{"formula": "Ba2RuNbO6", "sg": "Fm-3m", "xc": "SCAN", "net magnetic moment μ [μ_B/atom]": 0.00}
{"formula": "Fe2Pd4CuAg", "sg": "P4/mmm", "case": "1:1 superlattice", "xc": "r2SCAN", "net magnetic moment μ [μ_B/atom]": 0.97}
{"formula": "Mn2CoIn", "sg": "F-43m", "xc": "HSE06", "remark": "not the ground state", "net magnetic moment μ [μ_B/atom]": 2.47, "observed": "saturation moment per atom 0.475 μB (polycrystal, 5 K, SQUID)"}
{"formula": "CoNi3Se2S2", "sg": "Cmm2", "case": "1:1 superlattice", "xc": "r2SCAN+rVV10", "net magnetic moment μ [μ_B/atom]": 0.18}
{"formula": "SrIrO3", "sg": "Cmcm", "xc": "r2SCAN", "net magnetic moment μ [μ_B/atom]": 0.19}
{"formula": "NaSmTe2", "sg": "R-3m", "xc": "r2SCAN+SOC", "net magnetic moment μ [μ_B/atom]": 1.29}
{"formula": "Hf2Ti2Te3Se3", "sg": "P-1", "case": "2 + 2 superlattice", "xc": "TASK", "net magnetic moment μ [μ_B/atom]": 0.20}
{"formula": "MoTaO4", "sg": "P2/m", "xc": "r2SCAN+D3(BJ)", "net magnetic moment μ [μ_B/atom]": 0.50}